Computed values

ZrTiPt2Si2 (space group P-4m2), N substituting for Si (site 2 of 2), 1 in 8 by HSE06 → computed widest gap in the density of states around EF 0.252 eV, computed gap between the highest occupied and lowest unoccupied levels 0.000 eV
HfScLuO5 (space group Cmc21) by HISS+SOC → computed widest gap in the density of states around EF 7.144 eV, computed gap between the highest occupied and lowest unoccupied levels 7.144 eV
CsPH (space group P1) by r2SCAN+D4 → computed widest gap in the density of states around EF 2.215 eV, computed gap between the highest occupied and lowest unoccupied levels 2.215 eV
Sb2SSeTe, sheet by HSE06 (remark: doubtful: the cell's symmetry or starting geometry may have kept it from a lower structure) → computed widest gap in the density of states around EF 0.958 eV, computed gap between the highest occupied and lowest unoccupied levels 0.958 eV
rock salt aluminium nitride, Li_Al defect, 1 of 27 replaced by r2SCAN → computed widest gap in the density of states around EF 5.669 eV, computed gap between the highest occupied and lowest unoccupied levels 0.000 eV; vs experiment: undoped AlN (P63mc): band gap = 6.1 eV
chalcopyrite zinc tin diphosphide (space group I-42d) by DD-RSH-CAM → computed widest gap in the density of states around EF 1.596 eV, computed gap between the highest occupied and lowest unoccupied levels 1.596 eV; vs experiment: band gap = 1.62 eV
Ba3Mn3Zn3Se8S (space group P1), middle pair by PBE0 (remark: not the ground state) → computed widest gap in the density of states around EF 2.796 eV, computed gap between the highest occupied and lowest unoccupied levels 2.796 eV, cell spin magnetic moment 30 Bohr magnetons, maximum site-projected spin moment 4.673 Bohr magnetons
Hg2NBr (space group P63/mmc) by HSE06 → computed widest gap in the density of states around EF 2.063 eV, computed gap between the highest occupied and lowest unoccupied levels 2.063 eV
Rb2As2SSe3 (space group P1), S_i^× defect, 32-atom host supercell by r2SCAN+rVV10 → computed widest gap in the density of states around EF 1.720 eV, computed gap between the highest occupied and lowest unoccupied levels 1.720 eV
GaPSe4 (space group P-1), S_Se defect (site 2 of 4), 1 of 24 replaced by HISS → computed widest gap in the density of states around EF 2.147 eV, computed gap between the highest occupied and lowest unoccupied levels 2.147 eV
Cd2GeAs4 (space group Pnma) by r2SCANh (remark: doubtful: the k-points may have missed a band edge, or a crossing of bands) → computed widest gap in the density of states around EF 0.967 eV, computed gap between the highest occupied and lowest unoccupied levels 0.967 eV
Rb2TeO2F4 (space group I4/m), Cs substituting for Rb, 1 in 8 by AM05 → computed widest gap in the density of states around EF 3.428 eV, computed gap between the highest occupied and lowest unoccupied levels 3.428 eV
PbAg2Br4 (space group C2/m), Cl_Br defect (2-fold site), 1 of 16 replaced by HSE06 → computed widest gap in the density of states around EF 3.472 eV, computed gap between the highest occupied and lowest unoccupied levels 3.472 eV
BaAu2O2 (space group I41/amd), neutral O vacancy, 30-atom cell by HSE06 → computed widest gap in the density of states around EF 2.447 eV, computed gap between the highest occupied and lowest unoccupied levels 2.447 eV
CdSiP2 (space group I-42d), Br substituting for P, 1 in 16 by r2SCAN+D3(BJ)-ATM+SOC → computed widest gap in the density of states around EF 1.003 eV, computed gap between the highest occupied and lowest unoccupied levels 0.518 eV; vs experiment: undoped CdSiP2 (I-42d): band gap = 2.1 eV (single crystal)
PdLa2O2 (space group I4/mmm) by HSE06 → computed widest gap in the density of states around EF 0.249 eV, computed gap between the highest occupied and lowest unoccupied levels 0.249 eV
glaserite-type V2ScK3O8, v_O^× defect (2-fold site), 42-atom host supercell by r2SCAN+rVV10 → computed widest gap in the density of states around EF 1.815 eV, computed gap between the highest occupied and lowest unoccupied levels 0.000 eV
VMgO3 (space group Cmcm) by DD-r2SCANH (remark: doubtful) → computed widest gap in the density of states around EF 5.560 eV
YAlO3 (space group Pnma), P substituting for O (4-fold site), 4.17% P by HISS → computed widest gap in the density of states around EF 3.385 eV, computed gap between the highest occupied and lowest unoccupied levels 2.492 eV, cell spin magnetic moment 1 Bohr magnetons, maximum site-projected spin moment 0.404 Bohr magnetons
V2O3F3 (space group P1), W_V defect (site 1 of 4), 1 of 12 replaced by HSE03 (remark: doubtful: the cell isn't fully relaxed) → computed widest gap in the density of states around EF 2.430 eV, computed gap between the highest occupied and lowest unoccupied levels 2.430 eV, cell spin magnetic moment 7 Bohr magnetons, maximum site-projected spin moment 0.796 Bohr magnetons
Nb4Ba5O15 (space group P-3m1), Pd_Nb defect (3-fold site), 1 of 4 replaced by LDA → computed widest gap in the density of states around EF 1.218 eV, computed gap between the highest occupied and lowest unoccupied levels 0.000 eV; vs experiment: undoped Nb4Ba5O15 (P-3m1): band gap = 3.59 eV (powder, UV-vis diffuse reflectance)
RbLi2InCl6 (space group R-3), neutral In interstitial, 30-atom cell by HSE06 → computed widest gap in the density of states around EF 2.013 eV, computed gap between the highest occupied and lowest unoccupied levels 1.139 eV, cell spin magnetic moment 1 Bohr magnetons, maximum site-projected spin moment 0.368 Bohr magnetons
Pb6S2Se3Te (space group P-3m1), S_i^× defect, 36-atom host supercell by HISS → computed widest gap in the density of states around EF 0.865 eV, computed gap between the highest occupied and lowest unoccupied levels 0.865 eV
IrBa2O4 (space group P4/mmm), V_Ba^× defect, 28-atom host supercell by HSE06 (remark: not the ground state) → computed widest gap in the density of states around EF 0.749 eV, computed gap between the highest occupied and lowest unoccupied levels 0.000 eV, cell spin magnetic moment 10 Bohr magnetons, maximum site-projected spin moment 1.135 Bohr magnetons; vs experiment: IrBa2O4 (I4/mmm): band gap = 0.11 eV (film, 295 K, optical absorption edge)